Calculated properties

| Formula | Symmetry | Case | experiment | Functional | Remark | Result |
|---|---|---|---|---|---|---|
| Mg-Ni-In compound MgNi2In4 | R-3m | - | - | PBEsol | - | N(E) within ~0.2 eV of E_F 0.467 states/eV per atom |
| calcium platinum hydride (CaPtH4) | Immm | (100) face, 5.8 Å slab | - | HISS+SOC | - | EA 3.16 eV |
| tungsten vanadium iridium oxide (WV2IrO8) | Imm2 | - | - | PBEsol+DMFT | - | largest screened d-shell local moment in the paramagnetic phase 1.899 μ_B; largest unscreened (instantaneous) d-shell local moment 2.204 μ_B |
| Cr2Si2O7 | C2/m | - | - | PBEsol+U | not the ground state | largest atomic spin magnetic moment 2.893 μ_B |
| demicheleite-(Br) (bismuth sulfobromide) | Pnma | Se_Br, 1 of 8 replaced | undoped BiSBr (Pnma): band gap 1.95 eV (experimental value quoted from Springer Materials) | r²SCAN+D3(BJ) | - | calculated largest energy gap near the Fermi level 1.243 eV; calculated HOMO-LUMO gap 0.662 eV |
| Hf4Bi2SbAs | P-3m1 | Ga_As, 1 of 4 replaced | - | r2SCAN | - | N(E) within ~0.4 eV of E_F 0.382 states/eV per atom |
| Co-Au-Sn compound CoAuSn6 | R-3 | Ag_Au, 1 of 4 replaced | - | LDA | - | N(E) within ~0.4 eV of E_F 0.541 states/eV per atom |
| Mg-Hf-In compound Mg2HfIn | P4/mmm | In_i×, 32-atom supercell, elemental reference states | - | MACE-MPA-0 (machine-learned potential) | - | defect formation enthalpy ΔH_f 2.14 eV |
| Mn-Au-Zn compound MnAuZn6 | P4/mmm | Ag_Zn (next to 4 Mn and 8 Zn), 4.17% Ag doping | - | PBEsol | - | N(E) within ~0.4 eV of E_F 0.345 states/eV per atom; spin polarisation near the Fermi level -20.22 %; net spin magnetic moment per cell 12.49 μ_B; largest atomic spin magnetic moment 3.095 μ_B |
| Cu-In compound Cu15In4 | P4/mmm | - | - | OFR2 | - | N(E) within ~0.4 eV of E_F 0.315 states/eV per atom |
| Ag7Cu | Fm-3m | neutral N interstitial, 32-atom cell, from the pure elements | - | PET-MAD-S 1.6 (machine-learned potential) | - | defect formation enthalpy ΔH_f 2.43 eV |
| L12 NbRu3 | - | Co_Ru, 16.7% Co doping | - | HSE06 | - | N(E) within ~0.4 eV of E_F 0.799 states/eV per atom |
| Zr3AlC2 MAX phase | - | Ta_Zr (3-fold site), 1 of 24 replaced | - | PBEsol | - | energy of substitution 0.12 eV |
| Sc-Ni-In compound Sc2NiIn | P4/mmm | - | - | r2SCAN | - | unit-cell edge length a 3.213 Å; cell length c 7.350 Å; mass density 5.764 g/cm³; mean nearest-neighbour distance 2.835 Å; shortest interatomic distance 2.737 Å |
| Hf-Ta-Rh-Zn compound Hf2TaRh3Zn6 | Cmm2 | - | - | LDA | doubtful: it includes the strain energy of another functional's geometry | E_mix (ref. TaRhZn2 and HfRhZn2, both P4mm) 5.679 meV/atom |
| strontium palladium antimonide (SrPd2Sb) | Pnma | (100) face, 7.8 Å slab | - | HISS+SOC | - | calculated energy gap 0.00 eV |
| cubic zinc telluride | - | - | band gap 2.3 eV (300 K) | HSE06 | - | calculated largest energy gap near the Fermi level 2.155 eV; calculated HOMO-LUMO gap 2.155 eV |
| Ta-W-Cu compound Ta2WCu | P4/mmm | (110) face, 11.5 Å slab | - | HSE03 | doubtful: it includes the strain energy of another functional's geometry | surface energy σ 2.61 J m⁻² |
| hafnium zirconium nickel silicide (Hf2ZrNi2Si3) | C2/m | Ga_Si (next to 1 Hf, 3 Ni, 1 Si and 4 Zr), 8.33% Ga doping | - | TM | - | N(E) within ~0.4 eV of E_F 0.559 states/eV per atom |
| α-As2Te3 | C2/m | Ag substituting for As (6-fold site), 1 in 12 | - | optB88-vdW | doubtful: it includes the strain energy of another functional's geometry | energy of substitution 0.51 eV |
| TlHBr2 | I4/mcm | (100) face, 7.3 Å slab | - | PBEsol | - | calculated energy gap 2.72 eV |
| In5CP2N2 | C2/m | - | - | PET-OMAD-S (machine-learned potential) | - | cell volume per atom 16.0 A^3/atom |
| famatinite Cu3SbS4 | - | Ru_Sb, 1 of 4 replaced | - | r2SCAN | - | N(E) within ~0.4 eV of E_F 0.294 states/eV per atom |
| niobium tetratelluride | C2/c | Cu_Nb, 1 of 6 replaced | - | vdW-DF3-opt1 | - | energy of substitution 2.68 eV |